Relaxed structures from a DFT study of interstitial W in HfSiO4 (I41/amd)

They can include metastable forms and reference structures, such as a clean host or a free molecule. Learned potentials proposed many of the starting structures, and made any amorphous part.

A periodic cell (Hf16O64Si16W, charge +4, atomic moments summing to 1.9 μB), relaxed in r2SCAN with forces of up to 0.31 eV/Å left:
97
Lattice="6.5812 -6.5812 5.9708 6.5812 6.5812 5.9708 -6.5812 -6.5812 5.9708" pbc="T T T"
O 1.256 -1.814 2.582
O -1.194 -1.863 2.668
Si 0.125 -1.809 3.703
Hf 3.361 1.529 3.853
O 3.267 -2.895 4.142
O 3.271 -0.487 4.141
O -0.052 -0.307 4.381
O 0.073 -2.845 4.904
Hf 0.007 -4.966 5.229
Si 3.258 -1.697 5.22
O -4.541 -5.112 5.615
O 2.069 -4.971 5.643
O 4.515 -4.851 5.628
O -2.084 -4.867 5.676
O 2.077 1.577 5.65
O 4.51 1.56 5.665
O 4.475 -1.703 6.292
O 2.044 -1.625 6.289
Hf 6.504 -1.606 6.558
Hf 6.643 4.794 6.618
Si -3.328 -5.041 6.669
Si 3.295 -4.892 6.692
Si 3.279 1.562 6.733
Hf 0.039 -1.725 6.798
O 6.762 -3.684 7.03
O 6.372 -6.332 7.128
O -0.02 -6.182 7.102
O 6.555 2.774 7.096
O 0.013 -3.755 7.168
O 6.614 0.358 7.163
O 3.446 -6.204 7.683
O -3.701 -3.703 7.666
O 3.208 -3.742 7.83
O 3.306 0.373 7.812
O 3.262 2.779 7.801
O -3.259 -6.128 7.85
Hf 3.196 -8.396 8.121
Hf -3.26 -8.258 8.197
Si -0.017 -4.994 8.208
Si 7.845 -3.683 8.185
Hf 3.298 -1.65 8.213
Si 6.574 1.599 8.223
O -1.213 -8.261 8.591
O 1.22 -8.196 8.601
O -1.183 -1.692 8.62
O 1.235 -1.661 8.62
O 5.39 -1.664 8.57
W 5.294 -6.364 8.685
O 7.804 -2.048 8.669
O 1.19 -5.044 9.297
O -1.238 -4.933 9.279
O 7.792 1.649 9.297
O 5.361 1.651 9.308
O 7.866 -4.749 9.354
O 5.25 -4.669 9.453
Si -0.009 -8.266 9.662
Si 0.036 -1.687 9.704
Si 6.499 -1.674 9.726
Hf 3.27 1.625 9.696
Hf 9.869 1.649 9.715
Hf 3.152 -4.771 9.828
O 3.554 -6.978 10.035
O 9.942 -2.913 10.04
O 3.222 -9.426 10.107
O 3.256 -2.8 10.137
O 9.873 -0.478 10.099
O 3.366 -0.409 10.103
O 0 -9.478 10.728
O -0.059 -7.038 10.741
O 0.055 -2.93 10.745
O 6.639 -0.429 10.718
O 6.513 -2.843 10.838
O -0.003 -0.49 10.781
Hf -0.028 -11.579 11.176
Si 3.334 -8.2 11.17
Hf -0.013 -4.98 11.205
Hf 6.573 -4.865 11.23
Si 9.894 -1.723 11.159
Si 3.313 -1.584 11.205
O 2.052 -4.939 11.64
O 4.489 -4.941 11.668
O 2.097 -8.09 12.235
O 8.656 -1.737 12.23
O 4.541 -8.25 12.276
O 11.09 -1.777 12.264
O 2.099 -1.602 12.268
O 4.524 -1.611 12.275
Si 3.276 -4.926 12.723
Hf 6.575 -1.666 12.69
O 6.566 -6.203 13.025
O 6.6 -3.755 13.113
O 3.254 -6.146 13.799
O 3.292 -3.72 13.787
Hf 3.424 -8.108 14.164
Si 6.575 -5.008 14.16
O 5.357 -5.026 15.243
O 7.789 -5.012 15.242

A periodic cell (Hf16O64Si16W, charge +4), relaxed in r2SCAN with forces of up to 0.19 eV/Å left:
97
Lattice="6.5812 -6.5812 5.9708 6.5812 6.5812 5.9708 -6.5812 -6.5812 5.9708" pbc="T T T"
O 1.267 -1.819 2.589
O -1.177 -1.981 2.684
Si 0.126 -1.864 3.702
Hf 3.35 1.537 3.849
O 3.27 -0.485 4.136
O 3.278 -2.896 4.154
O -0.129 -0.342 4.345
O 0.104 -2.864 4.927
Hf 0.011 -4.976 5.243
Si 3.257 -1.689 5.223
O -4.551 -5.114 5.608
O 4.53 -4.869 5.645
O 2.067 1.583 5.638
O 2.082 -4.972 5.657
O -2.083 -4.867 5.674
O 4.503 1.568 5.661
O 4.479 -1.686 6.288
O 2.04 -1.604 6.288
Hf 6.505 -1.615 6.561
Hf 6.65 4.738 6.617
Si -3.331 -5.041 6.659
Si 3.303 -4.865 6.712
Si 3.267 1.588 6.73
Hf 0.039 -1.729 6.804
O 6.762 -3.696 7.017
O -0.02 -6.181 7.101
O 6.57 2.749 7.087
O 6.335 -6.349 7.19
O 0.01 -3.754 7.183
O 6.618 0.346 7.165
O -3.267 -6.128 7.843
O 3.427 -6.141 7.759
O 3.207 -3.693 7.822
O 3.298 0.391 7.806
O 3.265 2.799 7.801
Hf 3.272 -8.329 8.129
Hf -3.247 -8.252 8.199
Si -0.018 -4.998 8.214
Si 7.842 -3.684 8.178
Hf 3.299 -1.628 8.216
Si 6.578 1.58 8.229
O -1.202 -8.257 8.589
O 1.238 -8.185 8.59
W 5.313 -6.469 8.645
O -1.183 -1.678 8.629
O 5.385 -1.658 8.571
O 1.23 -1.643 8.627
O 7.796 -2.059 8.668
O 1.186 -5.04 9.303
O -1.242 -4.945 9.283
O 7.848 -4.757 9.34
O 5.367 1.643 9.31
O 7.796 1.647 9.302
O 5.201 -4.733 9.443
Si 0.015 -8.255 9.646
Si 0.034 -1.667 9.714
Si 6.496 -1.675 9.724
Hf 3.277 1.648 9.681
Hf 9.867 1.648 9.728
Hf 3.173 -4.771 9.82
O 9.944 -2.91 10.037
O 3.22 -9.43 10.123
O 3.551 -6.977 10.062
O 3.249 -2.788 10.141
O 9.878 -0.474 10.092
O 3.364 -0.394 10.103
O 0.008 -9.469 10.713
O -0.052 -7.042 10.743
O 0.058 -2.926 10.747
O 6.647 -0.431 10.716
O 6.501 -2.849 10.828
O 0 -0.482 10.806
Hf -0.015 -11.543 11.126
Si 3.33 -8.203 11.18
Hf -0.015 -4.997 11.192
Hf 6.539 -4.868 11.193
Si 9.899 -1.717 11.155
Si 3.318 -1.571 11.207
O 2.047 -4.928 11.641
O 4.481 -4.922 11.679
O 2.095 -8.089 12.246
O 11.108 -1.76 12.247
O 8.67 -1.721 12.226
O 4.54 -8.257 12.289
O 2.096 -1.596 12.268
O 4.528 -1.609 12.277
Si 3.267 -4.92 12.729
Hf 6.6 -1.667 12.69
O 6.556 -6.205 13.008
O 6.592 -3.754 13.093
O 2.871 -10.29 13.63
O 3.25 -6.142 13.803
O 3.282 -3.716 13.797
Si 6.57 -5.006 14.135
Hf 3.418 -8.112 14.165
O 5.358 -5.016 15.232
O 7.778 -5.005 15.228

A periodic cell (Hf42O168Si42W, charge +4), relaxed in r2SCAN:
253
Lattice="-13.1625 0 5.9708 -6.5812 -13.1625 0 3.2906 3.2906 14.927" pbc="T T T"
O -4.542 -8.149 0.385
Si -3.284 -4.932 0.727
O -6.42 -10.242 1.068
O -6.809 -12.907 1.21
O -9.728 -12.663 1.802
O -3.276 -6.139 1.831
O -3.292 -3.742 1.825
Si -5.335 -10.229 2.227
Si -6.564 -4.907 2.23
Hf -3.307 -1.708 2.166
O -7.801 -8.19 2.601
O -5.383 -8.617 2.74
O -1.151 -1.939 2.676
O -5.334 -1.581 2.652
W -1.257 0.144 2.664
O -11.985 -11.525 3.326
O -7.78 -4.906 3.306
O -5.342 -4.908 3.302
O -5.323 -11.304 3.394
O -7.969 -11.297 3.474
Hf -9.858 -4.895 3.717
Si -6.562 -1.618 3.719
Si -6.698 -8.218 3.767
Hf -3.287 -4.893 3.753
Hf -10.01 -11.311 3.862
O -3.309 -7.024 4.114
O -9.856 -6.95 4.139
O -9.844 -2.844 4.132
O -3.285 -2.809 4.13
O -3.024 -0.358 4.087
O -9.914 -9.336 4.18
O -0.111 -0.304 4.319
O -6.525 -6.972 4.745
O -13.159 -9.46 4.82
O -13.176 -7.043 4.821
O -6.542 -2.834 4.8
O -6.583 -0.407 4.808
O -6.695 -9.399 4.868
Hf -13.214 -11.52 5.249
Hf -6.624 -11.419 5.245
Hf -13.148 -5 5.195
Hf -6.573 -4.898 5.206
Si -9.816 -1.629 5.2
Si -3.199 -1.594 5.204
Si -9.87 -8.121 5.257
O -17.744 -11.69 5.63
O -11.08 -4.936 5.632
O -8.642 -4.922 5.626
O -4.493 -4.916 5.614
O -2.067 -4.918 5.623
O -15.281 -11.468 5.691
O -11.122 -11.483 5.677
O -8.687 -11.468 5.714
O -4.444 -1.537 6.245
O -15.266 -8.273 6.336
O -4.516 -8.264 6.262
O -11.085 -8.177 6.322
O -8.644 -8.161 6.315
O -11.046 -1.624 6.267
O -8.619 -1.625 6.302
O -1.99 -1.622 6.285
Hf -13.076 -1.827 6.577
Si -16.525 -11.637 6.678
Hf -13.129 -8.251 6.708
Si -9.858 -4.938 6.706
Si -3.286 -4.922 6.706
Hf -6.532 -1.635 6.696
Si -9.903 -11.496 6.775
Hf -6.574 -8.2 6.756
O -0.004 0.4 7.038
O -13.177 -10.303 7.145
O -6.568 -10.319 7.124
O -13.176 -6.204 7.137
O -6.575 -6.136 7.098
O -13.141 -3.799 7.082
O -6.566 -3.702 7.11
O -6.598 0.434 7.132
O -16.882 -10.3 7.688
O -9.906 -10.277 7.833
O -9.87 -6.144 7.799
O -3.295 -6.147 7.771
O -9.845 -3.719 7.781
O -3.285 -3.696 7.773
O -3.312 0.437 7.821
O -9.87 0.44 7.857
Si -13.162 -11.521 8.222
Hf -9.859 -8.211 8.237
Hf -3.287 -8.223 8.193
Hf -16.318 -8.102 8.211
Si -13.158 -4.988 8.207
Si -6.581 -4.924 8.187
Hf -9.795 -1.692 8.198
Hf -3.279 -1.63 8.217
Si 0.004 1.595 8.178
O -14.35 -8.242 8.622
O -11.932 -8.244 8.626
O -7.784 -8.228 8.619
O -5.362 -8.221 8.605
O -11.869 -1.794 8.558
O -1.199 -1.661 8.648
O -7.768 -1.644 8.617
O -5.342 -1.637 8.594
O -14.406 -11.488 9.275
O -11.955 -11.527 9.306
O -14.372 -4.928 9.289
O -11.947 -4.934 9.287
O -7.796 -4.934 9.271
O -5.367 -4.932 9.262
O -1.211 1.604 9.26
O 1.219 1.593 9.26
Hf -9.86 -11.509 9.717
Si -13.127 -8.251 9.713
Si -6.57 -8.232 9.701
Hf -9.863 -4.953 9.699
Hf -3.305 -4.927 9.677
Si -13.011 -1.839 9.673
Si 0.01 -1.662 9.741
Si -6.549 -1.643 9.692
Hf -16.378 -11.614 9.848
O -16.389 -9.461 10.061
O -9.856 -9.44 10.132
O -9.868 -7.015 10.119
O -3.307 -7.003 10.096
O -9.861 -2.887 10.12
O -3.29 -2.852 10.102
O -9.883 -0.474 10.132
O -3.275 -0.424 10.112
O -13.157 -9.463 10.785
O -6.572 -9.451 10.772
O -13.159 -7.025 10.774
O -6.577 -7.016 10.778
O -6.561 -2.857 10.767
O -6.577 -0.423 10.768
O 0.013 -0.441 10.798
O -13.052 -2.848 10.889
Si -16.447 -8.254 11.172
Si -9.87 -8.226 11.208
Si -3.312 -8.22 11.167
Hf -13.148 -4.988 11.215
Hf -6.597 -4.933 11.167
Si -9.872 -1.691 11.218
Si -3.282 -1.641 11.188
Hf -6.537 1.636 11.217
Hf 0.01 1.638 11.175
O -17.666 -11.551 11.628
O -15.232 -11.558 11.637
O -11.095 -4.957 11.608
O -8.665 -4.94 11.599
O -4.531 -4.922 11.569
O -2.089 -4.913 11.591
O 2.083 1.643 11.585
O -4.486 1.656 11.612
O -2.053 1.663 11.602
O -15.239 -8.235 12.255
O -11.091 -8.225 12.281
O -8.656 -8.22 12.288
O -4.516 -8.225 12.271
O -8.658 -1.663 12.287
O -11.114 -1.616 12.267
O -4.499 -1.624 12.266
O -2.07 -1.643 12.275
Si -3.319 -4.913 12.633
Hf -13.162 -8.249 12.691
Hf -6.602 -8.219 12.671
Si -9.877 -4.941 12.686
Hf 0.008 -1.652 12.693
Hf -6.571 -1.647 12.674
Si -9.876 1.626 12.724
Si -3.264 1.67 12.685
Hf -13.135 -1.733 12.82
O -13.155 -10.312 13.097
O -6.542 -10.283 13.109
O -13.172 -6.178 13.094
O -6.619 -6.149 13.089
O -13.167 -3.762 13.139
O -6.603 -3.71 13.077
O -6.56 0.424 13.095
O 0.01 0.43 13.087
O -3.324 -6.125 13.72
O -3.337 -3.698 13.729
O -16.451 -10.304 13.768
O -9.855 -10.285 13.773
O -9.874 -6.149 13.775
O -9.899 -3.716 13.756
O -9.864 0.411 13.789
O -3.271 0.452 13.761
Hf -3.325 -8.21 14.113
Si -6.644 -4.922 14.149
Hf -9.883 -8.214 14.189
Si -13.176 -4.988 14.202
Hf -9.841 -1.654 14.203
Hf -3.282 -1.591 14.152
Si -6.573 1.637 14.179
Si 0.023 1.646 14.16
O -14.386 -8.228 14.582
O -11.954 -8.224 14.595
O -7.794 -8.219 14.617
O -5.342 -8.117 14.617
O -11.94 -1.668 14.621
O -7.781 -1.636 14.586
O -5.343 -1.641 14.587
O -1.212 -1.649 14.588
O -5.417 -4.926 15.227
O 1.242 1.583 15.248
O -1.194 1.656 15.249
O -14.394 -4.965 15.266
O -11.963 -4.968 15.277
O -7.832 -4.904 15.256
O -7.79 1.641 15.253
O -5.354 1.652 15.255
Hf -3.403 -4.834 15.52
Si -13.175 -8.223 15.666
Si -6.578 -8.101 15.668
Hf -9.903 -4.938 15.67
Si -6.564 -1.62 15.659
Hf -9.864 1.641 15.668
Hf -3.289 1.669 15.664
O -16.465 -9.441 16.072
O -9.891 -9.431 16.092
O -9.891 -7.003 16.099
O -9.871 -2.87 16.082
O -3.251 -2.866 16.105
O -9.856 -0.436 16.095
O -3.27 -0.414 16.067
O -13.176 -9.436 16.747
O -6.567 -2.836 16.738
O -6.571 -0.411 16.743
O -13.184 -7.016 16.762
O -6.653 -6.937 16.786
O -13.16 -2.88 16.777
Hf -6.562 1.654 17.147
Si -9.916 -8.219 17.172
Hf -13.183 -4.945 17.18
Hf -6.636 -4.863 17.157
Si -9.862 -1.657 17.165
O -11.115 -4.962 17.596
O -8.676 -4.923 17.585
O -8.635 1.666 17.565
O -4.483 1.651 17.566
O -15.268 -8.213 18.236
O -11.076 -1.67 18.249
O -8.644 -1.671 18.243
O -11.12 -8.214 18.268
Hf -13.192 -8.229 18.62
Si -9.86 1.654 18.62
Si -9.894 -4.959 18.659
O -13.245 -6.176 19.12
O -13.167 -3.734 19.093
O -6.528 2.88 19.057
O -9.834 0.406 19.685
O -9.877 2.846 19.733
Si -13.208 -4.94 20.177
O -11.933 -1.657 20.562

A periodic cell (Hf16O64Si16W, charge +4), relaxed in HSE06 with forces of up to 0.21 eV/Å left:
97
Lattice="6.5812 -6.5812 5.9708 6.5812 6.5812 5.9708 -6.5812 -6.5812 5.9708" pbc="T T T"
O 1.261 -1.82 2.59
O -1.181 -1.968 2.685
Si 0.122 -1.862 3.698
Hf 3.346 1.539 3.851
O 3.266 -0.488 4.138
O 3.276 -2.891 4.157
O -0.131 -0.341 4.329
O 0.103 -2.859 4.923
Hf 0.009 -4.976 5.243
Si 3.256 -1.688 5.223
O -4.547 -5.114 5.609
O 4.529 -4.869 5.649
O 2.068 1.582 5.644
O 2.088 -4.978 5.665
O -2.089 -4.862 5.678
O 4.498 1.569 5.667
O 4.475 -1.685 6.286
O 2.043 -1.6 6.286
Hf 6.508 -1.618 6.558
Hf 6.648 4.739 6.617
Si -3.335 -5.04 6.66
Si 3.308 -4.867 6.715
Si 3.265 1.589 6.732
Hf 0.04 -1.73 6.807
O 6.769 -3.702 7.02
O -0.022 -6.178 7.102
O 6.564 2.747 7.093
O 6.333 -6.345 7.199
O 0.006 -3.76 7.182
O 6.619 0.347 7.169
O -3.273 -6.12 7.843
O 3.453 -6.136 7.767
O 3.207 -3.698 7.82
O 3.297 0.398 7.808
O 3.263 2.801 7.796
Hf 3.276 -8.323 8.129
Hf -3.248 -8.249 8.199
Si -0.021 -4.999 8.214
Si 7.843 -3.685 8.179
Hf 3.302 -1.63 8.216
Si 6.577 1.579 8.229
O -1.197 -8.259 8.589
O 1.238 -8.186 8.591
W 5.326 -6.471 8.643
O -1.181 -1.681 8.633
O 5.394 -1.662 8.569
O 1.228 -1.646 8.631
O 7.797 -2.064 8.67
O 1.182 -5.047 9.298
O -1.242 -4.943 9.28
O 7.843 -4.754 9.338
O 5.371 1.645 9.31
O 7.789 1.646 9.302
O 5.205 -4.75 9.445
Si 0.016 -8.257 9.643
Si 0.034 -1.671 9.714
Si 6.498 -1.679 9.722
Hf 3.279 1.65 9.683
Hf 9.864 1.649 9.73
Hf 3.173 -4.777 9.821
O 9.94 -2.904 10.036
O 3.221 -9.423 10.124
O 3.559 -6.98 10.06
O 3.255 -2.786 10.144
O 9.877 -0.476 10.094
O 3.368 -0.397 10.106
O 0.01 -9.466 10.709
O -0.05 -7.046 10.735
O 0.058 -2.927 10.742
O 6.652 -0.438 10.71
O 6.499 -2.849 10.823
O -0.001 -0.487 10.802
Hf -0.015 -11.545 11.121
Si 3.333 -8.199 11.178
Hf -0.018 -4.999 11.193
Hf 6.535 -4.872 11.196
Si 9.9 -1.717 11.152
Si 3.319 -1.571 11.207
O 2.047 -4.93 11.647
O 4.473 -4.921 11.686
O 2.102 -8.09 12.243
O 11.105 -1.757 12.242
O 8.675 -1.718 12.223
O 4.54 -8.253 12.283
O 2.101 -1.59 12.266
O 4.525 -1.603 12.276
Si 3.262 -4.918 12.732
Hf 6.599 -1.667 12.687
O 6.552 -6.201 13.01
O 6.592 -3.759 13.097
O 2.865 -10.29 13.628
O 3.246 -6.138 13.801
O 3.277 -3.718 13.798
Si 6.568 -5.007 14.135
Hf 3.416 -8.112 14.163
O 5.36 -5.018 15.229
O 7.774 -5.006 15.224

A periodic cell (Hf16O64Si16W, charge +4, net moment 2 μB), relaxed in HSE06 with forces of up to 0.17 eV/Å left:
97
Lattice="6.5812 -6.5812 5.9708 6.5812 6.5812 5.9708 -6.5812 -6.5812 5.9708" pbc="T T T"
O 1.251 -1.816 2.58
O -1.195 -1.845 2.669
Si 0.123 -1.809 3.698
Hf 3.355 1.535 3.854
O 3.267 -2.889 4.144
O 3.27 -0.489 4.143
O -0.05 -0.313 4.37
O 0.072 -2.842 4.896
Hf 0.007 -4.966 5.229
Si 3.26 -1.696 5.22
O -4.537 -5.114 5.615
O 4.512 -4.846 5.632
O 2.077 -4.975 5.651
O -2.09 -4.864 5.678
O 2.077 1.576 5.655
O 4.504 1.558 5.671
O 4.474 -1.701 6.29
O 2.05 -1.624 6.287
Hf 6.511 -1.611 6.556
Hf 6.64 4.797 6.614
Si -3.33 -5.041 6.668
Si 3.299 -4.894 6.698
Si 3.275 1.563 6.734
Hf 0.04 -1.722 6.792
O 6.772 -3.69 7.033
O 6.368 -6.326 7.13
O -0.02 -6.178 7.104
O 6.55 2.77 7.101
O 0.011 -3.759 7.166
O 6.615 0.36 7.168
O 3.478 -6.201 7.684
O -3.264 -6.119 7.85
O 3.21 -3.747 7.832
O 3.304 0.378 7.811
O 3.261 2.78 7.799
Hf 3.2 -8.388 8.122
Hf -3.262 -8.254 8.196
Si -0.02 -4.992 8.207
Si 7.85 -3.679 8.187
Hf 3.302 -1.652 8.211
Si 6.572 1.598 8.226
O -1.209 -8.262 8.592
O 1.218 -8.196 8.602
O -1.179 -1.696 8.619
O 1.234 -1.668 8.62
O 5.397 -1.669 8.572
W 5.305 -6.368 8.679
O 7.803 -2.056 8.675
O 1.185 -5.048 9.294
O -1.237 -4.931 9.276
O 7.786 1.648 9.298
O 5.364 1.653 9.308
O 7.856 -4.742 9.351
O 5.246 -4.699 9.459
Si -0.01 -8.269 9.66
Si 0.037 -1.691 9.699
Si 6.499 -1.679 9.726
Hf 3.271 1.627 9.697
Hf 9.867 1.65 9.719
Hf 3.155 -4.78 9.833
O 3.568 -6.978 10.031
O 9.941 -2.908 10.039
O 3.224 -9.417 10.109
O 3.26 -2.798 10.143
O 9.873 -0.481 10.101
O 3.368 -0.412 10.103
O 0 -9.475 10.726
O -0.059 -7.042 10.734
O 0.057 -2.93 10.74
O 6.642 -0.435 10.714
O 6.507 -2.845 10.835
O -0.002 -0.497 10.771
Hf -0.028 -11.585 11.171
Si 3.337 -8.191 11.167
Hf -0.019 -4.983 11.205
Hf 6.565 -4.873 11.239
Si 9.895 -1.723 11.157
Si 3.315 -1.581 11.205
O 2.05 -4.936 11.648
O 4.479 -4.939 11.68
O 2.106 -8.084 12.231
O 8.66 -1.735 12.226
O 4.54 -8.245 12.271
O 11.084 -1.776 12.26
O 2.104 -1.599 12.264
O 4.521 -1.608 12.273
Si 3.27 -4.924 12.73
Hf 6.574 -1.664 12.69
O 6.564 -6.2 13.032
O 6.598 -3.759 13.118
O 2.872 -10.286 13.63
O 3.248 -6.141 13.801
O 3.286 -3.721 13.791
Hf 3.423 -8.111 14.162
Si 6.573 -5.008 14.163
O 5.358 -5.026 15.242
O 7.784 -5.01 15.24

A periodic cell (Hf16O64Si16W, charge +4), relaxed in DD-RSH-CAM with forces of up to 0.36 eV/Å left:
97
Lattice="6.5812 -6.5812 5.9708 6.5812 6.5812 5.9708 -6.5812 -6.5812 5.9708" pbc="T T T"
O 1.254 -1.827 2.589
O -1.175 -1.944 2.684
Si 0.122 -1.857 3.694
Hf 3.344 1.536 3.86
O 3.267 -0.493 4.14
O 3.277 -2.882 4.162
O -0.123 -0.342 4.307
O 0.098 -2.848 4.914
Hf 0.009 -4.979 5.243
Si 3.259 -1.685 5.224
O -4.54 -5.107 5.602
O 2.077 1.581 5.649
O 2.098 -4.976 5.668
O -2.101 -4.872 5.681
O 4.524 -4.866 5.651
O 4.49 1.568 5.67
O 4.47 -1.677 6.284
O 2.053 -1.607 6.285
Hf 6.506 -1.613 6.551
Hf 6.653 4.733 6.609
Si -3.343 -5.038 6.66
Si 3.311 -4.865 6.717
Si 3.265 1.587 6.734
Hf 0.046 -1.737 6.811
O 6.795 -3.689 7.017
O -0.02 -6.172 7.106
O 6.561 2.739 7.097
O 6.334 -6.361 7.187
O 0.001 -3.771 7.18
O 6.617 0.354 7.169
O -3.285 -6.111 7.839
O 3.464 -6.124 7.768
O 3.215 -3.703 7.817
O 3.295 0.404 7.809
O 3.266 2.793 7.796
Hf 3.266 -8.334 8.129
Hf -3.251 -8.251 8.2
Si -0.024 -4.999 8.215
Si 7.853 -3.672 8.18
Hf 3.305 -1.631 8.217
Si 6.577 1.577 8.228
O -1.192 -8.257 8.588
O 1.226 -8.198 8.591
W 5.343 -6.464 8.627
O -1.17 -1.682 8.632
O 1.223 -1.659 8.63
O 5.404 -1.661 8.573
O 7.792 -2.07 8.676
O 1.171 -5.036 9.298
O -1.237 -4.948 9.279
O 7.849 -4.721 9.345
O 5.379 1.64 9.308
O 7.78 1.639 9.302
O 5.19 -4.777 9.466
Si 0.011 -8.256 9.641
Si 0.037 -1.675 9.71
Si 6.499 -1.685 9.723
Hf 3.282 1.644 9.685
Hf 9.862 1.654 9.732
Hf 3.166 -4.77 9.833
O 9.941 -2.896 10.039
O 3.233 -9.416 10.125
O 3.553 -6.99 10.058
O 3.261 -2.781 10.145
O 9.883 -0.483 10.096
O 3.36 -0.408 10.108
O 0.002 -9.457 10.707
O -0.044 -7.052 10.731
O 0.054 -2.921 10.74
O 6.646 -0.45 10.711
O 6.492 -2.845 10.823
O 0.007 -0.497 10.792
Hf -0.013 -11.545 11.115
Si 3.339 -8.198 11.176
Hf -0.021 -5.001 11.193
Hf 6.527 -4.869 11.198
Si 9.899 -1.715 11.153
Si 3.319 -1.575 11.206
O 2.049 -4.928 11.653
O 4.459 -4.915 11.7
O 2.116 -8.093 12.241
O 11.096 -1.76 12.241
O 8.682 -1.714 12.222
O 4.537 -8.248 12.281
O 2.108 -1.603 12.262
O 4.514 -1.603 12.276
Si 3.255 -4.916 12.739
Hf 6.594 -1.667 12.687
O 6.554 -6.197 13.015
O 6.587 -3.77 13.095
O 2.858 -10.295 13.626
O 3.246 -6.129 13.804
O 3.268 -3.725 13.804
Si 6.567 -5.006 14.134
Hf 3.425 -8.102 14.163
O 5.369 -5.015 15.228
O 7.765 -5 15.221

A periodic cell (Hf16O64Si16W, charge -3, net moment 1 μB), relaxed in DD-RSH-CAM with forces of up to 0.32 eV/Å left:
97
Lattice="6.5812 -6.5812 5.9708 6.5812 6.5812 5.9708 -6.5812 -6.5812 5.9708" pbc="T T T"
O 0.385 0.24 0.915
O 1.174 -1.659 2.608
O -1.277 -1.787 2.734
Si -0.006 -1.627 3.708
Hf 3.217 1.657 3.72
O 3.101 -2.736 4.025
O 3.298 -0.387 4.154
O 0.048 -2.838 4.802
O -0.02 -0.438 4.806
Hf 0.105 -4.923 5.242
Si 3.28 -1.627 5.188
O 4.492 -4.228 5.284
O 2.212 -4.951 5.604
O -4.447 -4.929 5.604
O 4.515 1.641 5.646
O -2.035 -4.948 5.676
O 2.112 1.639 5.656
O 4.499 -1.652 6.26
O 2.094 -1.629 6.27
Si 3.628 -4.85 6.549
Hf 6.716 4.832 6.572
Si -3.282 -4.946 6.707
Hf 0.022 -1.655 6.677
Hf 6.595 -1.71 6.742
Si 3.319 1.603 6.725
O 0.055 -3.755 7.127
O 6.629 2.773 7.106
O 0.028 -6.157 7.154
O 6.661 -3.719 7.21
O 6.578 0.379 7.16
W 4.961 -6.487 7.469
O 3.247 -3.723 7.728
O -3.291 -6.156 7.778
O -3.315 -3.754 7.806
O 3.326 0.379 7.774
O 3.275 2.776 7.825
O 2.944 -6.323 8.029
Hf -3.319 -8.22 8.186
Si 0.021 -4.947 8.226
Hf 3.309 -1.711 8.188
Si 6.584 1.603 8.209
Hf 3.188 -8.325 8.352
Si 6.271 -4.833 8.396
O -1.191 -1.735 8.584
O 1.225 -1.682 8.563
O -1.258 -8.273 8.675
O 1.127 -8.312 8.657
O 5.405 -1.653 8.672
O 7.812 -1.629 8.664
O -1.226 -4.949 9.257
O 1.186 -4.932 9.328
O 7.692 -4.935 9.336
O 5.388 1.643 9.286
O 7.792 1.64 9.279
Hf 3.395 -5.011 9.579
Si 0.024 -1.714 9.629
Si -0.051 -8.287 9.745
O 5.404 -4.217 9.656
Si 6.624 -1.627 9.745
Hf 3.293 1.595 9.726
Hf 9.896 1.71 9.667
O 3.24 -2.872 10.074
O 9.86 -2.838 10.131
O 3.337 -0.472 10.122
O 9.93 -0.44 10.128
O 3.248 -9.498 10.2
O 3.311 -7.085 10.239
O 0.069 -2.921 10.698
O 0 -0.507 10.653
O 0.077 -9.455 10.828
O -0.016 -7.054 10.781
O 6.603 -0.387 10.779
O 6.805 -2.735 10.91
Hf 0.028 -4.992 11.179
Hf 6.587 -4.871 11.241
Si 3.373 -1.704 11.157
Si 9.911 -1.628 11.224
Hf -0.08 -11.596 11.331
Si 3.295 -8.291 11.268
O 2.077 -4.985 11.63
O 4.524 -5.047 11.69
O 11.174 -1.787 12.21
O 2.196 -1.736 12.244
O 4.58 -1.69 12.228
O 2.095 -8.259 12.337
O 4.512 -8.309 12.31
O 8.729 -1.655 12.322
Si 3.282 -4.994 12.682
Hf 6.639 -1.638 12.718
O 6.642 -6.183 13.105
O 6.605 -3.758 13.138
O 3.298 -3.757 13.737
O 3.26 -6.183 13.771
Hf 3.299 -8.236 14.219
Si 6.62 -4.993 14.195
O 5.378 -5.043 15.186
O 7.828 -4.987 15.242
